DFT results

Task: estimate the PET-OMAD-S (machine-learned potential) result for C11b PdTi2 (uniaxial strain ∥ [100]: -2.25%).
Answer: lowest zone-center optical phonon frequency (negative if imaginary) 155.2 1/cm

Q: What does HSE06 hybrid DFT give for VMgO3 (space group Cmcm) (under biaxial strain of -0.8% in the (100) plane)?
A: The mean atomic volume is 14 A^3/atom.
As measured, unstrained VMgO3 (Cmmm) has a volume of 13.88 Å³/atom (diffraction).